{"formula": "FeMoP2", "sg": "P-3m1, #164", "xc": "MACE-MPA-0 (machine-learned potential)", "elastic stiffness constant C44 [GPa]": 190.0, "Hill-averaged Poisson ratio": 0.299, "isotropic aggregate V_P [km/s]": 7.155, "transverse acoustic velocity v_T in polycrystalline form [km/s]": 3.834, "Θ_D (elastic) [K]": 544.5}
{"formula": "Li2MnCr3O8", "sg": "P63mc", "case": "on the lattice of Li2MnV3O8", "xc": "r2SCAN", "DOS near E_F (about ±0.4 eV) [states/eV per atom]": 0.288, "spin polarization P close to the Fermi level [%]": 100, "maximum spin magnetic moment on a single atom [Bohr magnetons]": 3.386}
{"formula": "Co3PdSi4", "sg": "R3", "case": "+2% biaxial strain in the (10-10) plane", "xc": "WC", "DOS near E_F (about ±0.2 eV) [states/eV per atom]": 0.439, "E(ε) − E(0) [meV/atom]": 10.25, "average of the two in-plane principal stresses (tension taken as positive) [GPa]": 6.753}
{"formula": "BaO6PbTi2", "sg": "Imm2, #44", "xc": "PBE", "lattice constant a [Å]": 5.752, "length of lattice vector b [Å]": 7.868, "c-axis length [Å]": 5.866, "density ρ [g cm⁻³]": 6.709, "nearest-neighbor distance averaged over all atoms [Å]": 2.017, "minimum first-shell distance around Ti [Å]": 1.836}
{"formula": "MnO2 (manganese dioxide)", "sg": "P4_2nm, #102", "xc": "r2SCAN", "lattice constant a [Å]": 4.389, "c-axis length [Å]": 2.858, "density ρ [g cm⁻³]": 5.245, "nearest-neighbor distance averaged over all atoms [Å]": 1.861, "minimum first-shell distance around Mn [Å]": 1.861, "longest center-to-vertex distance in the Mn coordination polyhedron [Å]": 1.895, "experiment": "MnO2 (pyrolusite, P42/mnm): density = 5.233 g/cm³ (298 K, X-ray cell volume)"}
{"formula": "AlAs2Ga2P", "sg": "P3m1, #156", "case": "biaxially strained by -1.5% in the (11-20) plane", "xc": "r2SCAN", "lattice constant a [Å]": 3.925, "c-axis length [Å]": 9.555, "density ρ [g cm⁻³]": 4.471, "nearest-neighbor distance averaged over all atoms [Å]": 2.385, "minimum first-shell distance around Ga [Å]": 2.349, "longest center-to-vertex distance in the Ga coordination polyhedron [Å]": 2.428}
{"formula": "AlGaN4Sc2", "sg": "C2/m, #12", "xc": "PBEsol", "calculated energy gap [eV]": 1.03}
{"formula": "Al3As3GaSb", "sg": "Imm2, #44", "xc": "PBEsol", "energy relative to the R3m ordering [meV/atom]": 2.334}
{"formula": "Ge7Si", "sg": "P3m1, #156", "xc": "LDA", "remark": "without LO-TO splitting", "maximum zone-center phonon frequency (no LO-TO splitting) [cm⁻¹]": 397}
{"formula": "Ni2Ge (dinickel germanide)", "sg": "P6_3/mmc, #194", "xc": "revTPSS", "DOS near E_F (about ±0.2 eV) [states/eV per atom]": 0.580}
{"formula": "CNNbTa", "sg": "P3m1, #156", "xc": "AM05", "DOS near E_F (about ±0.2 eV) [states/eV per atom]": 0.519, "mean Fermi velocity ⟨v_F⟩ [10⁵ m/s]": 3.758}
{"formula": "Cd2S3Zn", "sg": "P3m1, #156", "case": "with the lattice vectors of Cd2ZnSe3", "xc": "PBE", "compression modulus [GPa]": 29}
{"formula": "Mo2ReS3Se3", "case": "2D form, in-plane ε_xx = ε_yy = +0.75%", "xc": "r2SCAN", "remark": "doubtful: the average over energy may be far from the value at the Fermi level itself, and can even change the other way", "DOS near E_F (about ±0.2 eV) [states/eV per atom]": 0.397}
{"formula": "CdCu2Se4Si", "sg": "I-4, #82", "case": "biaxially strained by +2.4% in the (001) plane", "xc": "PET-OMAD-S (machine-learned potential)", "E(ε) − E(0) [meV/atom]": 4.961, "average of the two in-plane principal stresses (tension taken as positive) [GPa]": 1.461}
{"formula": "MgNd", "sg": "P4/mmm, #123", "xc": "PBEsol", "lattice constant a [Å]": 3.829, "c-axis length [Å]": 3.918, "density ρ [g cm⁻³]": 4.872, "nearest-neighbor distance averaged over all atoms [Å]": 3.342, "minimum first-shell distance around Mg [Å]": 3.342, "longest center-to-vertex distance in the Mg coordination polyhedron [Å]": 3.342}
{"formula": "SSeTe2Zr2", "sg": "P3m1, #156", "xc": "PBE", "remark": "doubtful: it includes the strain energy of another functional's geometry", "formation energy per atom [eV/atom]": -1.16}
{"formula": "O6SnSrTi2", "sg": "P4/mmm, #123", "xc": "PBE", "calculated minimum direct energy gap [eV]": 1.054}
{"formula": "AlSb (aluminum antimonide)", "xc": "PET-OMat-S (machine-learned potential)", "empirically estimated Vickers hardness [GPa]": 4.286, "isotropic aggregate V_P [km/s]": 4.618, "transverse acoustic velocity v_T in polycrystalline form [km/s]": 2.636, "Θ_D (elastic) [K]": 280.0, "experiment": "Knoop hardness = 4 GPa, longitudinal speed of sound = 4.85 km/s (298 K), transverse speed of sound = 2.84 km/s, Debye temperature = 292 K (referred to 0 K)"}
{"formula": "HfMnGe", "sg": "P-62m", "xc": "r2SCAN", "DOS near E_F (about ±0.2 eV) [states/eV per atom]": 0.334, "spin polarization P close to the Fermi level [%]": 44.90, "maximum spin magnetic moment on a single atom [Bohr magnetons]": 3.092}
{"formula": "Ca2IrMnO6", "sg": "P2_1/c, #14", "xc": "r2SCAN", "maximum spin magnetic moment on a single atom [Bohr magnetons]": 3.700}
{"formula": "C2Ge2NbSi3", "sg": "P3m1, #156", "xc": "LDA", "DOS near E_F (about ±0.4 eV) [states/eV per atom]": 0.394}
{"formula": "Si", "sg": "Ia-3", "xc": "RPBE", "remark": "doubtful", "min. optical phonon freq. at Γ (imag. as negative) [cm⁻¹]": 158.1}
{"formula": "Co3SeSn2Te", "sg": "R3m, #160", "case": "(10-10) in-plane biaxial strain of -4.5%, no out-of-plane cell relaxation", "xc": "PET-OMat-S (machine-learned potential)", "E(ε) − E(0) [meV/atom]": 54.20, "average of the two in-plane principal stresses (tension taken as positive) [GPa]": -12.55}
{"formula": "GaIn3SSe3", "sg": "P3m1, #156", "xc": "PBE", "calculated energy gap [eV]": 0.45}